Simulation summary

HfPt2Te6 (hafnium platinum telluride) (R-3)
functional: r2SCAN+D3(BJ)
remark: without LO-TO splitting
highest Γ-point phonon frequency: 178 cm⁻¹

BaHg2 (Imma), on the lattice of BaIn2
functional: DFT (r2SCAN)
remark: doubtful; without LO-TO splitting
highest Γ-point phonon frequency: 102 cm⁻¹

Cs3Li3As2 (cesium lithium arsenide) (R-3m)
functional: MACE-MPA-0 (machine-learned potential)
remark: without LO-TO splitting
highest Γ-point phonon frequency: 466 cm⁻¹

TiVC (titanium vanadium carbide) (I41md)
functional: DFT (PBEsol)
remark: without LO-TO splitting
highest Γ-point phonon frequency: 761 cm⁻¹

Zr-Fe-Al compound Zr2Fe2Al (Immm), -1.5% uniaxial strain parallel to [100]
functional: hybrid DFT (HSE06)
remark: without LO-TO splitting
highest Γ-point phonon frequency: 337 cm⁻¹

LaPtNAs (P4/nmm)
functional: hybrid DFT (HSE06)
remark: without LO-TO splitting
highest Γ-point phonon frequency: 702 cm⁻¹

SnSi4Ge2C (Cm)
functional: GFN1-xTB (tight binding)
remark: without LO-TO splitting
highest Γ-point phonon frequency: 620 cm⁻¹

WAlO4 (C2/m)
functional: PET-MAD-S 1.6 (machine-learned potential)
remark: without LO-TO splitting
highest Γ-point phonon frequency: 890 cm⁻¹

IrPdGe4 (iridium palladium germanide) (P4/mmm)
functional: DFT (PBEsol)
remark: without LO-TO splitting
highest Γ-point phonon frequency: 222 cm⁻¹

Cs2CaMgSb2 (cesium calcium magnesium antimonide) (P-4m2)
functional: DFT (PBEsol)
remark: without LO-TO splitting
highest Γ-point phonon frequency: 214 cm⁻¹

Ga2Al2AsP3 (P3m1)
functional: PET-OMat-S (machine-learned potential)
remark: without LO-TO splitting
highest Γ-point phonon frequency: 425 cm⁻¹

MgGa2Se4 (magnesium gallium selenide) (R-3m)
functional: r2SCAN+D3(BJ)
remark: without LO-TO splitting
highest Γ-point phonon frequency: 331 cm⁻¹

HfO2 (hafnium oxide) (P-3m1)
functional: HSE06+D3(BJ)
remark: without LO-TO splitting
highest Γ-point phonon frequency: 577 cm⁻¹
experimental value: HfO2 (P21/c): highest zone-centre phonon 773 cm⁻¹ (Raman scattering)

YScIn2N4 (yttrium scandium indium nitride) (P4/mmm)
functional: PET-OMat-S (machine-learned potential)
remark: without LO-TO splitting
highest Γ-point phonon frequency: 480 cm⁻¹

CoPSe (P213), constrained to the RhPSe lattice
functional: DFT (LDA)
remark: without LO-TO splitting
highest Γ-point phonon frequency: 340 cm⁻¹

Zr-Ti-Zn compound ZrTiZn4 (F-43m)
functional: DFT (PBEsol)
remark: without LO-TO splitting
highest Γ-point phonon frequency: 301 cm⁻¹

hexagonal Be3N2
functional: PET-OMAD-S (machine-learned potential)
remark: without LO-TO splitting
highest Γ-point phonon frequency: 1087 cm⁻¹

AuBiS2 (gold bismuth sulfide) (R-3m)
functional: N12
remark: without LO-TO splitting
highest Γ-point phonon frequency: 385 cm⁻¹

TaNb2N (tantalum niobium nitride) (Cmmm), constrained to the TaCr2N lattice
functional: SevenNet-l3i5 (machine-learned potential)
remark: doubtful: it relaxed to a cell whose proportions differ from the given one's by over 8%; without LO-TO splitting
highest Γ-point phonon frequency: 927 cm⁻¹

ScPS2 (C2/c)
functional: DFT (PBEsol)
remark: without LO-TO splitting
highest Γ-point phonon frequency: 404 cm⁻¹

Cs2PtF2Br2 (Pmm2)
functional: DFT (r2SCAN)
remark: without LO-TO splitting
highest Γ-point phonon frequency: 446 cm⁻¹

Ga4AlP2As3 (R3m), +1.5% biaxial strain in the (0001) plane
functional: hybrid DFT (HSE06)
remark: without LO-TO splitting
highest Γ-point phonon frequency: 407 cm⁻¹

MgCuZnCdSe4 (I-4)
functional: DFT (r2SCAN)
remark: without LO-TO splitting
highest Γ-point phonon frequency: 279 cm⁻¹

CaS2 (calcium sulfide) (Immm)
functional: SevenNet-l3i5 (machine-learned potential)
remark: without LO-TO splitting
highest Γ-point phonon frequency: 468 cm⁻¹